DFT results

Formula & Symmetry & System & Theory & Remark & Result & observed \\
\hline
Na2LaYO4 & C2/m & - & LDA (VWN) & - & CBM effective mass 0.45 m0 & - \\
Mg$_{16}$Eu$_{2}$Pt$_{7}$ & No. 65 & - & PBE+U & - & cell volume per atom 21.3 A^3/atom & - \\
La$_{2}$Ti$_{2}$O$_{7}$ & No. 36 & +1.2% shear strain between [010] and [100] & GGA-PBEsol & doubtful & orientationally averaged effective hole mass (harmonic average) 3.890 m0 & - \\
rutile GeO2 & P42/mnm & +0.8% uniaxial strain along [100] & WC & without LO-TO splitting & highest-frequency Γ mode without LO–TO splitting 807 1/cm & unstrained GeO2 (rutile-type, P42/mnm): highest zone-centre phonon = 873 cm⁻¹ (300 K, micro-Raman spectroscopy) \\
rock-salt PbSe & - & +1.6% uniaxial strain along [110] & RPBE & - & total energy per atom referenced to zero strain 1.177 meV per atom; tension-positive uniaxial stress 0.826 GPa & - \\
ScY$_{2}$AlO$_{6}$ & No. 146 & - & MACE-MPA-0 (machine-learned potential) & without LO-TO splitting & highest-frequency Γ mode without LO–TO splitting 621 1/cm & - \\
Cu2O & Pn-3m & - & GW (G₀W₀@PBEsol) & - & calculated smallest direct gap 1.310 eV & band gap = 2.1 eV (cuprite) \\
Cd6SeTe5 & Cm & - & GGA-PBEsol & - & density ρ 5.806 g/cm³; mean NN distance 2.739 angstrom; unit-cell edge length a 7.868 angstrom; lattice constant b 13.63 angstrom; cell length c 7.869 angstrom; β (conventional cell) 109.4 deg & - \\
t-HfO$_{2}$ & - & - & r²SCAN & doubtful: two programs disagree under PBEsol & ε(0) 120.6 & HfO2 (phase not stated): static permittivity = 25 (gate dielectric) \\
FeNi$_{2}$O$_{4}$ & No. 227 & +1% biaxial strain in the (001) plane & GGA-PBE & doubtful & cell volume per atom 9.5 A^3/atom & - \\
In$_{2}$SeS & No. 160 & at 6 GPa & PBE+D3(BJ) & - & ΔV/V$_{0}$ -12.27 % & - \\
InGaPSb & P3m1 & +2.4% biaxial strain in the (0001) plane & GGA-PBE & without LO-TO splitting & highest-frequency Γ mode without LO–TO splitting 306 1/cm & - \\
Ni2GaSb & Pmn21 & - & PET-MAD-S 1.6 (machine-learned potential) & - & cell volume per atom 15.0 A^3/atom & - \\
B20 NiSi & - & -1.6% biaxial strain in the (001) plane & GGA-PBE & - & density of states N(E) averaged over approximately E$_{F}$ ± 0.2 eV 0.338 states/eV per atom; total energy per atom referenced to zero strain 3.410 meV per atom; mean in-plane stress (negative in compression) -2.457 GPa & - \\
beta-HGaO2 & Pmn21 & - & GGA-PBEsol & - & cell volume per atom 7.8 A^3/atom & HGaO2 (Pnma): volume = 8.22 Å³/atom (293 K, diffraction) \\
Ge2Si & P3m1 & +1.5% uniaxial strain along [11-20] & GFN1-xTB (tight binding) & - & cell volume per atom 23.7 A^3/atom & - \\
K$_{2}$ZnMn$_{2}$O$_{6}$ & No. 20 & - & PBE+U & - & cell volume per atom 16.6 A^3/atom & - \\
La$_{2}$TaNbO$_{8}$ & No. 5 & - & B3LYP & - & calculated E$_{g}$ 5.60 eV & - \\
Ni2AuSn & Fm-3m & - & GGA-PBEsol & - & density of states N(E) averaged over approximately E$_{F}$ ± 0.4 eV 0.583 states/eV per atom & - \\
MgCdZn$_{2}$O$_{4}$ & No. 160 & - & GGA-PBE & - & CBM effective mass 0.16 m0 & - \\
CaTiO$_{3}$ & No. 160 & on the lattice of SrTiO3 & B3LYP & - & calculated E$_{g}$ 4.17 eV & unstrained CaTiO3 (Pnma): band gap = 3.4 eV (ceramic, approximate) \\
S & Pm-3m & - & PET-OMAD-S (machine-learned potential) & - & polycrystalline shear modulus in the Voigt-Reuss-Hill approximation 19.60 GPa; VRH Young's modulus 54.63 GPa; C$_{11}$ 133.8 GPa; C$_{12}$ 61.75 GPa; C$_{44}$ 12.72 GPa & S (Fddd): Young's modulus = 19.4 GPa; S (orthorhombic, Fddd): shear modulus = 5.3 GPa (single crystal, 298 K, isotropic average) \\
SnSi$_{2}$Ge$_{3}$ & No. 156 & +2% uniaxial strain along [0001] & GGA-PBEsol & - & strain averaged over the two transverse directions -0.394 % & - \\
CrGa4 & C2/m & - & GGA-PBE & - & net magnetic moment μ 0.00 μ_B/atom & - \\
Cd$_{3}$ZnS$_{4}$ & No. 156 & -1.2% biaxial strain in the (0001) plane & LDA & - & unit-cell edge length a 3.922 angstrom; cell length c 13.25 angstrom; density ρ 4.993 g/cm³; mean NN distance 2.404 angstrom; distance from sulfur to the closest atom in its first coordination shell 2.285 angstrom; maximum first-shell bond length around sulfur 2.479 angstrom & - \\
ZrTi3Si4 & Cmc21 & - & PBEsol+SOC & - & calculated E$_{g}$ 0.00 eV & - \\
TaWSSe3 & P3m1 & - & PBE+D3(BJ) & - & cell volume per atom 19.9 A^3/atom & - \\
Mn2Ni2N & Cmmm & - & GGA-PBE & - & density of states N(E) averaged over approximately E$_{F}$ ± 0.2 eV 0.735 states/eV per atom; maximum local spin moment 2.769 μ_B & - \\
NiSnO$_{2}$Cl$_{2}$ & - & two-dimensional crystal & revPBE & - & maximum local spin moment 1.563 μ_B & - \\
Ga$_{3}$InN$_{4}$ & No. 215 & - & r2SCAN+D3(BJ) & - & calculated smallest direct gap 1.385 eV & Ga3InN4 (alloy, P63mc): band gap = 2.55 eV (film, 105 nm, 295 K, optical transmission) \\
α-cristobalite SiO$_{2}$ & No. 92 & -1.5% uniaxial strain along [001] & HSE06@PBE & - & calculated smallest direct gap 7.340 eV & unstrained SiO2 (P42/mnm): optical gap = 8.75 eV (single crystal, 290 K, optical absorption threshold) \\
SnO & Cmce & started as Cmc21 & LDA & doubtful: it includes the strain energy of another functional's geometry & energy difference ΔE with respect to Cmce (form 1) 0.030 meV per atom & - \\